Simulation summary

M-yttrium tantalate, +2% [100] uniaxial strain
functional: PBE0
computed smallest direct gap: 6.727 eV
energy relative to the unstrained cell: 2.998 meV/atom
uniaxial stress, positive in tension: 3.732 GPa
observed: unstrained YTaO4 (C2/c): band gap 5.0 eV (transmittance)

CaZnP (space group C2/m, monoclinic)
functional: PBEsol
computed smallest direct gap: 0.721 eV

Cd3MgS2Se2 (space group R3m, rhombohedral)
functional: HSE06
computed smallest direct gap: 1.900 eV

Sr2SiF8 (space group C2/m, monoclinic), ε = +3% along [001], all other strain components zero
functional: TM
computed smallest direct gap: 6.410 eV

Sr2IrH5 (space group I4mm, tetragonal)
functional: vdW-DF-C09
computed smallest direct gap: 0.725 eV

RbMgH2F (space group P4/mmm, tetragonal), ε = +2.25% along [110], all other strain components zero
functional: DD-RSH-CAM
computed smallest direct gap: 6.696 eV

tetragonal rutile tin dioxide, biaxially strained by -0.75% in the (100) plane
functional: r2SCAN
computed smallest direct gap: 1.857 eV
observed: unstrained SnO2 (rutile, P42/mnm): band gap 3.5 eV

K2LiYI6 (space group R3)
functional: PBEsol
computed smallest direct gap: 3.254 eV